{"formula": "cadmium germanium nitride", "sg": "P3m1, #156", "xc": "MACE-MPA-0 (machine-learned potential)", "volume per atom [Å³/atom]": 14.0}
{"formula": "ordered Al0.6Ga0.4P0.6As0.4", "sg": "Cm, #8", "xc": "GFN1-xTB (tight binding)", "volume per atom [Å³/atom]": 22.0}
{"formula": "ordered Ga0.5Al0.5As0.5Sb0.5", "sg": "Pm, #6", "xc": "DFT (r2SCAN)", "volume per atom [Å³/atom]": 26.0}
{"formula": "AgHgTeI", "sg": "Pmma", "xc": "DFT (PBEsol)", "volume per atom [Å³/atom]": 33.9}
{"formula": "GaBP2", "sg": "P-4m2", "xc": "PET-MAD-S 1.6 (machine-learned potential)", "volume per atom [Å³/atom]": 15.6}
{"formula": "ordered Ga0.5Al0.5P0.75As0.25", "sg": "Pmm2, #25", "xc": "PBE+D4", "volume per atom [Å³/atom]": 20.9}
{"formula": "CsRbCaZnBr6", "sg": "F-43m, #216", "xc": "PBE+D3", "volume per atom [Å³/atom]": 33.4}
{"formula": "SnSi5Ge6", "sg": "Cm, #8", "xc": "GFN1-xTB (tight binding)", "volume per atom [Å³/atom]": 23.8}
{"formula": "Y4Hf3SnO14", "sg": "R-3m, #166", "xc": "DFT (r2SCAN)", "volume per atom [Å³/atom]": 12.9}
{"formula": "Sr4Hf4Pb4BiAs", "sg": "P1", "xc": "PET-OMAD-S (machine-learned potential)", "volume per atom [Å³/atom]": 28.1}
{"formula": "TiTa2Al9", "sg": "C2/m, #12", "xc": "DFT (LDA)", "volume per atom [Å³/atom]": 15.3}
{"formula": "C", "sg": "Fd-3m", "xc": "DFT (LDA)", "volume per atom [Å³/atom]": 5.5, "lab value": "volume 5.67 Å³/atom (313 K, diffraction)"}
{"formula": "Al2SiO5", "sg": "Cmcm, #63", "xc": "PET-MAD-S 1.6+D3(BJ) (machine-learned potential)", "volume per atom [Å³/atom]": 9.1, "lab value": "Al2SiO5 (P-1): volume 9.17 Å³/atom (298 K, diffraction)"}
{"formula": "ordered In0.75Al0.25P0.75Sb0.25", "sg": "Amm2, #38", "xc": "DFT (LDA)", "volume per atom [Å³/atom]": 25.9}
{"formula": "cubic perovskite strontium titanate", "xc": "DFT (PBEsol)", "volume per atom [Å³/atom]": 11.8, "lab value": "volume 11.91 Å³/atom (diffraction)"}
{"formula": "In2CrO6", "sg": "P-31m, #162", "xc": "MACE-MPA-0 (machine-learned potential)", "volume per atom [Å³/atom]": 12.1}
{"formula": "La7Sc", "sg": "P-6m2, #187", "xc": "PET-OMat-S (machine-learned potential)", "volume per atom [Å³/atom]": 35.8}
{"formula": "ordered Cs0.25Rb1.75O", "sg": "R3m, #160", "xc": "DFT (PBEsol)", "volume per atom [Å³/atom]": 30.6}
{"formula": "rock-salt NaF", "sg": "Fm-3m", "xc": "DFT (PBEsol)", "volume per atom [Å³/atom]": 12.4, "lab value": "volume 12.49 Å³/atom (341 K, diffraction)"}
{"formula": "boron nitride", "sg": "P-6m2, #187", "xc": "rev-vdW-DF2", "volume per atom [Å³/atom]": 8.8, "lab value": "BN (F-43m): volume 5.91 Å³/atom (diffraction)"}
{"formula": "BaAg2SnSe4", "sg": "I222, #23", "xc": "PET-MAD-S 1.6 (machine-learned potential)", "volume per atom [Å³/atom]": 28.5, "lab value": "volume 27.81 Å³/atom (298 K, diffraction)"}
{"formula": "ordered Mg0.5Zn0.5O", "sg": "Cmmm, #65", "xc": "PET-OMat-S (machine-learned potential)", "volume per atom [Å³/atom]": 12.9}
{"formula": "Al5InP2As3Sb", "sg": "Cm", "xc": "DFT (r2SCAN)", "volume per atom [Å³/atom]": 23.9}
{"formula": "ordered Si0.5Ge0.5", "sg": "P63mc, #186", "xc": "DFT (r2SCAN)", "volume per atom [Å³/atom]": 21.3}